DFT results

## NaScTiO4 (P21), no spin
r²SCAN results
volumetric mass density: 3.86 g/cm^3
atomisation energy per atom: 6.26 eV per atom

## Mg5Au4Ge (P4/mmm)
r²SCAN results
net magnetic moment μ: 0.00 Bohr magnetons per atom

## CoB (Pnma)
r²SCAN results
shear modulus G: 164 GPa
E-modulus: 422 GPa

## Sc4Pt7Ge6 (Im-3m), (211) surface
r²SCAN results
work function φ: 4.01 eV

## maleevite (BaSi2B2O8)
r²SCAN results
atomic volume: 11.7 A^3/atom
measured: volume = 11.57 Å³/atom (diffraction)

## Al3BN4 (Cm)
AFQMC on cohesion (with the RPA's size correction) results
AFQMC cohesive energy: 5.83 eV per atom
correlation share of E_coh: 34.8 %

## Rb2CeO3 (Cmc21)
HSE results
calculated smallest valence-to-conduction band separation at the same k-point: 4.04 eV
volumetric mass density: 4.55 g/cm^3
energy above the lowest-energy combination of other phases: 19 meV atom⁻¹
measured: Rb2CeO3 (high-temperature, α-NaFeO2 type, R-3m): density = 4.94 g/cm³ (powder)

## CaMgAg (Pnma)
r²SCAN results
volumetric mass density: 3.84 g/cm^3
atomisation energy per atom: 2.49 eV per atom
density of states at the Fermi energy: 0.492 per eV per atom

## CsNaPbO3 (C2/c), (010) surface
r2SCAN+rVV10 results
surface formation energy: 0.66 J/m2

## CdZnMnTe3 (Imm2)
r2SCAN+rVV10 results
atomic volume: 31.1 A^3/atom

## WRu2Zn (Fm-3m)
r²SCAN results
volumetric mass density: 13.36 g/cm^3
energy above the lowest-energy combination of other phases: -88 meV atom⁻¹
atomisation energy per atom: 5.68 eV per atom
density of states at the Fermi energy: 0.11 per eV per atom

## Fe4AlGe (C2/m)
r²SCAN results
atomic volume: 12.4 A^3/atom

## MgIn2N2 (R-3m)
r²SCAN results
shear modulus G: 63 GPa
E-modulus: 160 GPa

## BiGaO4 (Cmmm), (311) surface
r²SCAN results
ionisation energy: 6.00 eV

## In4GeS3 (I4/mmm), (100) surface
r²SCAN results
surface formation energy: 0.33 J/m2

## Hf20Si12B (P2/m)
r²SCAN results
volumetric mass density: 11.01 g/cm^3
energy above the lowest-energy combination of other phases: 41 meV atom⁻¹
atomisation energy per atom: 6.54 eV per atom
density of states at the Fermi energy: 0.41 per eV per atom

## MgGa (I41/a)
GGA-PBEsol results
shear modulus G: 20 GPa
E-modulus: 54 GPa

## Hf2Ga (I4/mcm), (321) surface
r²SCAN results
surface formation energy: 2.13 J/m2

## Tl2GeS3 (P-1), light: 520, lifetime: 1, gap: G0W0, bands: semilocal
AMSET (on r2SCAN's bands) results
electron drift mobility in the PV cell: 19.5 cm² V⁻¹ s⁻¹
hole mobility μp in the solar cell: 8.4 cm² V⁻¹ s⁻¹

## Na3SbO4 (P2/c)
r²SCAN results
bulk modulus B0: 78 GPa

## ZnTa2N4 (Fd-3m)
G0W0 with the Wannier-Mott model (from r2SCAN) results
lowest direct exciton energy (G0W0+BSE): 1.09 eV

## γ-CuI (F-43m)
HSE results
calculated smallest valence-to-conduction band separation at the same k-point: 2.67 eV
calculated E_gap with SO coupling: 2.44 eV
measured: band gap = 2.95 eV (sphalerite, 298 K, direct), band gap = 3.06 eV (sphalerite, 298 K)

## Hf3Ni4As4 (Pm)
r²SCAN results
atomic volume: 15.8 A^3/atom

## Sc3Co2Si3 (Cmcm)
r²SCAN results
volumetric mass density: 4.49 g/cm^3
energy above the lowest-energy combination of other phases: 5 meV atom⁻¹
atomisation energy per atom: 5.25 eV per atom
density of states at the Fermi energy: 0.40 per eV per atom